Computed values

| crystal | symmetry | theory | cell volume per atom [Å³ per atom] | lab value |
|---|---|---|---|---|
| Dy2Fe14Al3 | R3m | r2SCAN | 14.1 | - |
| ordered In0.5Ga0.5N | Pmc2_1 | r2SCAN | 13.3 | - |
| ReAlGe | P4/nmm | r2SCAN | 14.4 | - |
| lanthanum dititanate | P2_1 | HSE06 | 12.7 | volume = 12.65 Å³/atom (diffraction) |
| Ti4WN4 | I4/m | r2SCAN | 10.4 | - |
| ruthenium tetraphosphide | C222_1 | r2SCAN | 15.5 | RuP4 (P-1): volume = 15.44 Å³/atom (diffraction) |
| Ho2W2C3 | C2/m | r2SCAN | 14.5 | - |
| Na2SbAs4P | I-4 | r2SCAN+rVV10 | 26.1 | - |
| K2Cu2ThS4 | C2/m | r2SCAN+rVV10 | 22.7 | - |
| CeNiTl | P-62m | r2SCAN | 21.8 | - |
| HfCd | P4/nmm | r2SCAN | 21.3 | - |
| Ni8Ru | I4/mmm | r2SCAN+rVV10 | 10.9 | - |
| Zr3GaC | Cmcm | r2SCAN | 17.8 | - |
| disodium metasilicate | Cmc2_1 | r2SCAN+rVV10 | 12.6 | volume = 12.58 Å³/atom (diffraction) |
| In8Se | I4/mmm | HSE06+D3 | 24.6 | - |
| Sb3AsTe6 | R3m | r2SCAN+D4 | 31.9 | - |
| CsSbSe2 | P2_1/c | r2SCAN | 36.9 | volume = 35.65 Å³/atom (diffraction) |
| CaCuSb | P6_3/mmc | rev-vdW-DF2 | 23.0 | volume = 23.29 Å³/atom (diffraction) |
| CdZn2S3 | Cmc2_1 | HSE06 | 21.6 | - |
| RhPd4 | I4/m | r2SCAN | 14.8 | - |
| Ge2SiSe6 | C2/c | r2SCAN+rVV10 | 26.7 | - |
| CaHfPt | P4/nmm | r2SCAN+rVV10 | 24.8 | - |
| LaGa2 | P6/mmm | r2SCAN | 23.9 | volume = 23.79 Å³/atom (diffraction) |
| alpha-ytterbium(II) hydride | - | r2SCAN | 11.0 | volume = 11.78 Å³/atom (diffraction) |